- ordered Ba₀.₅Ca₀.₅Ta₀.₅Nb₀.₅O₃ in F4̄3m: AM05 density of states within about 0.2 eV of the Fermi level 0.256 states/eV per atom
- Pb2HgSnS4 in R-3m: PBEsol (remark: doubtful: the cell is unstable against strain in DFT) elastic constant C11 70.83 GPa, elastic constant C12 75.29 GPa, elastic constant C13 51.54 GPa, elastic constant C33 87.28 GPa, elastic constant C44 -13.80 GPa
- Sn₇SSe₅Te in R3m, constrained to the Pb₇SSe₅Te lattice: HSE06 calculated band gap 0.50 eV
- RuW₂Ta in Fm3̄m, constrained to the TaW₂Ag lattice: r2SCAN (remark: doubtful) mean Fermi velocity 3.567 10⁵ m/s
- Cs3RhF6 in R-3: PBEsol+DMFT largest lasting moment of a d shell in the paramagnet 0.003 μB, largest instantaneous moment of a d shell 0.792 μB
- ZnPt₄Fe in P4/mmm, -3% (001) biaxial strain: AM05 calculated band gap 0.00 eV
- NbHfZnC in P2/m: MACE-MPA-0 (machine-learned potential) bulk modulus 124 GPa
- PtCuNi in P3m1: r2SCAN energy of formation 0.05 eV/atom
- RhMgCa₂O₆ in R3̄: PBEsol+DMFT (remark: not the ground state) largest lasting moment of a d shell in the paramagnet 1.492 μB, largest instantaneous moment of a d shell 2.046 μB
- Sc₃SbIn₂F₁₄ in Imm2, P = 15 GPa: r2SCAN hole mass (harmonic mean over directions) 3.586 m_e
- ordered Sn₀.₅Ge₀.₅S₀.₅Se₀.₅ in Pm, +2.25% [100]/[001] shear strain: GLLB-SC hole mass (harmonic mean over directions) 0.833 m_e
- ordered LaP₀.₂₅Sb₀.₂₅As₀.₅ in Cmmm, -2.25% (001) biaxial strain: TM density of states within about 0.2 eV of the Fermi level 0.112 states/eV per atom
- Be₂Hg₂MgSe₅ in I4̄m2: PBEsol volume 23.1 Å³/atom
- C4H9P7 in P21/m: HSE06+D3(BJ) calculated band gap 0.00 eV
- Sr2Ti2SnO8 in C2/m: PBEsol calculated smallest direct gap 3.063 eV
- Fe8Al3 in R-3m, no spin: MS2 density of states within about 0.4 eV of the Fermi level 1.232 states/eV per atom
- V₁₀SrO₁₅ in Cmce, +3% strain along [010], no Poisson relaxation: r2SCAN (remark: doubtful) uniaxial stress, positive in tension 12.81 GPa
- CdZnSSe in R3m: r2SCAN (remark: doubtful: it includes the strain energy of another functional's geometry) energy of formation -0.82 eV/atom
- Cd₂CaP₂ in P3̄m1, -1% (0001) biaxial strain: PBEsol energy relative to the unstrained cell 2.311 meV/atom, mean in-plane stress, positive in tension -1.538 GPa
- Ru₆TaHf₂Sc₃ in Cmmm: PBEsol elastic Debye temperature 391.2 K
- 4Hc-tantalum diselenide, biaxially strained by +1% in the (0001) plane, cell otherwise fixed: HSE06+D3(BJ) calculated band gap 0.00 eV; vs experiment: unstrained TaSe2 (2H, P63/mmc): band gap = 0 eV (a metal, no gap)
- VZrHfSe₆ in R3: HSE06+D3(BJ) net moment 0.17 μB/atom
- C7H9N in Fdd2, at 2 GPa: r2SCAN+D3(BJ) volume 7.9 Å³/atom; vs experiment: C7H9N (Fdd2) at ambient pressure: volume = 9.48 Å³/atom (120 K, diffraction)
- zinc tin arsenide in Ama2: HSE06 (remark: doubtful: it includes the strain energy of another functional's geometry) energy relative to the I-42d order 22.41 meV/atom
- ZnRhLa in P6̄2m: SevenNet-0 (machine-learned potential) lowest optical phonon at the zone centre (negative if imaginary) 58.65 cm⁻¹
- RhIrBaO₆ in P312, P = 8 GPa: optPBE-vdW calculated band gap 0.00 eV
- ordered Sc₀.₂Al₀.₈N in Immm, -3.6% (001) biaxial strain: M11 reflectance at 589 nm 9.790 %, refractive index at 589 nm 1.911, extinction coefficient at 589 nm 0.000, refractive index at 193 nm 2.029, extinction coefficient at 193 nm 0.000; vs experiment: Sc0.2Al0.8N (wurtzite, P63mc): refractive index = 2.124 (film, at 1550 nm, in the basal plane, prism coupling)
- Ni₄CoMn₂ in Imm2: MACE-MPA-0 (machine-learned potential) lowest optical phonon at the zone centre (negative if imaginary) 83.74 cm⁻¹
- PtRuW₂ in P4/mmm, constrained to the W₂RuNi lattice: PBEsol (remark: doubtful) density of states within about 0.2 eV of the Fermi level 0.432 states/eV per atom
- C4H12Br4FeAs in F-43m, at 1 GPa: LDA mean electron mass 6.28 m_e
- In₂Se₅ in Cc, uniaxial [100] strain of -2%: HLE16 hole mass (harmonic mean over directions) 1.998 m_e
- C₂₂H₂₄S₂ in P1̄, P = 2 GPa: HSE06+D3 longest distance from S to its first shell of neighbours 1.732 Å, change in volume -11.88 %